Calculated properties

## Mg$_3$SbH$_3$ (Pm-3m)
GLLB-SC results
calculated E$_g$: 3.70 eV

## Zn$_5$Se$_4$Te (I-4m2)
PBE0 results
calculated E$_g$: 2.82 eV

## SnGeSi$_6$ (R3m), +1.2% biaxial strain parallel to (0001)
DFT-PBE results
calculated E$_g$: 0.23 eV

## LaNbO$_4$ (P2/c)
DFT-r2SCAN results
calculated E$_g$: 3.87 eV
experimental value: LaNbO4 (C2/c): optical gap 4.35 eV (from a fit that allows for excitons, at an unstated temperature, by diffuse reflectance, on a powder)

## Mg$_2$PCl (R3m)
PBEsol+D3(BJ) results
calculated E$_g$: 0.23 eV

## ScLaBiAlO$_6$ (R3)
r2SCAN0 results
calculated E$_g$: 4.69 eV

## CaCu2S2 (I4/mmm)
DFT-r2SCAN results
calculated E$_g$: 1.35 eV

## Ni3Au3Sn2 (Pm), +1% biaxial strain in the (001) plane, other dimensions held
DFT-PBE results
calculated E$_g$: 0.00 eV

## Mo4S7Se (P3m1), at 1 GPa
DFT (LDA) results
calculated E$_g$: 0.46 eV

## MgPbZr2S6 (Pmm2), -0.5% biaxial strain in the (100) plane
DFT-PBEsol results
calculated E$_g$: 1.36 eV

## SnSi3 (P-4m2)
DFT (LDA) results
remark: doubtful: the gap is so narrow that the bands may be crossed or inverted
calculated E$_g$: 0.13 eV

## AgInAu$_2$Sn (P3m1)
DFT-PBE results
calculated E$_g$: 0.00 eV

## BiSbTe$_3$, two-dimensional structure
HSE06@PBE results
calculated E$_g$: 1.13 eV

## ZrTiO$_4$ (Pc), +1.5% strain along the [100] axis, no transverse cell relaxation
DFT-PBEsol results
calculated E$_g$: 2.84 eV
experimental value: unstrained ZrTiO4 (alloy, Pbcn): band gap 3.65 eV (diffuse reflectance at room temperature)

## ZrWAg$_2$S$_4$ (P3m1)
DFT-HSE06 results
calculated E$_g$: 0.00 eV

## CoNi$_3$Ge$_2$Si$_2$ (P4mm), uniaxial [001] strain of -1.6%
PBE+rVV10L results
calculated E$_g$: 0.00 eV

## Sr$_2$ScNbO$_6$ (Amm2)
WC results
calculated E$_g$: 1.55 eV

## Nb$_4$Zn$_3$In$_6$Si$_3$ (Pmm2)
DFT (LDA) results
calculated E$_g$: 0.00 eV

## Li$_2$AgTaO$_4$ (P-6m2)
DFT-r2SCAN results
calculated E$_g$: 0.00 eV

## pyrophanite (MnTiO$_3$) (R-3)
AM05 results
calculated E$_g$: 1.39 eV

## Ga4TeSeS2 (P3m1, no. 156)
DFT (LDA) results
remark: doubtful: the gap is so narrow that the bands may be crossed or inverted
calculated E$_g$: 0.12 eV

## LaHfTaO6 (P312)
DFT-PBE results
calculated E$_g$: 4.20 eV

## quartz-type GaPO$_4$, +1.5% shear deformation between [1-100] and [0001]
r2SCANh results
remark: doubtful: the step to a band edge, which was taken from another method's bands, may not hold here
calculated E$_g$: 6.04 eV
experimental value: unstrained GaPO4 (P3121): band gap 7.1 eV

## WCoGe$_2$Si$_2$ (P4/mmm)
DFT (LDA) results
calculated E$_g$: 0.00 eV

## SnCdTe$_2$ (R-3m), pressure: 3 GPa
revTPSS results
calculated E$_g$: 0.00 eV

## PbMn$_2$GeO$_6$ (P4mm)
LAK results
calculated E$_g$: 0.00 eV

## CoPtPd$_2$Si$_4$ (Pm), uniaxial [001] strain of -0.75%
revPBE results
calculated E$_g$: 0.00 eV

## PbSi$_3$C$_4$ (P3m1), uniaxial [11-20] strain of +0.75%
GLLB-SC results
calculated E$_g$: 0.76 eV

## InGaO$_3$ (R-3)
HSE06@PBE results
calculated E$_g$: 2.98 eV
experimental value: InGaO3 (β-Ga2O3 type, C2/m): band gap 3.3 eV (approximate)

## α-quartz SiO$_2$ (P3$_1$21), +1% biaxial strain parallel to (11-20)
DFT-r2SCAN results
calculated E$_g$: 6.28 eV
experimental value: unstrained SiO2 (quartz, P3121): band gap 9.0 eV (approximate)

## MoFe2Al (I4/mmm)
DFT (LDA) results
calculated E$_g$: 0.00 eV

## Ba$_2$ZrTiO$_6$ (P4/mmm), (100) biaxial strain, ε$_∥$ = -2.4%, ε$_⊥$ = 0
DFT-PBEsol results
calculated E$_g$: 2.30 eV
experimental value: unstrained Ba2ZrTiO6 (alloy, Pm-3m): band gap 3.3 eV (diffuse reflectance)